Calculated properties

Ba3Ag2Au3 (P-62m)
functional: r²SCAN+rVV10
V/N: 30.5 Å³/atom

Sc2VCo3 (#166)
functional: DFT (r2SCAN)
V/N: 13.7 Å³/atom

Ca2LaCu6 (#191)
functional: DFT (r2SCAN)
V/N: 19.9 Å³/atom

Sc3AsSe2 (#71)
functional: DFT (r2SCAN)
V/N: 20.5 Å³/atom

RuGe2 (#12)
functional: DFT (r2SCAN)
V/N: 15.6 Å³/atom

Li2ZnSiSe4 (#82)
functional: r²SCAN+rVV10
V/N: 22.4 Å³/atom

Sr2PdHg (P21/m)
functional: r²SCAN+rVV10
V/N: 29.8 Å³/atom

CaZrAs2 (#166)
functional: r²SCAN+rVV10
V/N: 22.8 Å³/atom

ScRhSi2 (Pnma)
functional: DFT (r2SCAN)
V/N: 15.1 Å³/atom
measured: volume = 15.06 Å³/atom (diffraction)

BaP3 (C2/m)
functional: DFT (r2SCAN)
V/N: 24.7 Å³/atom

Ag2SnTeSe2 (#36)
functional: HSE06+D3
V/N: 28.3 Å³/atom

KNbWO6 (#46)
functional: r²SCAN+rVV10
V/N: 15.6 Å³/atom

Zr3SnC (#221)
functional: DFT (r2SCAN)
V/N: 19.0 Å³/atom

ZrGeSb (#129)
functional: DFT-PBEsol
V/N: 20.6 Å³/atom

Fe3Co4Ge (#166)
functional: DFT (r2SCAN)
V/N: 11.6 Å³/atom

1T-SiTe2 (P-3m1)
functional: rev-vdW-DF2
V/N: 27.6 Å³/atom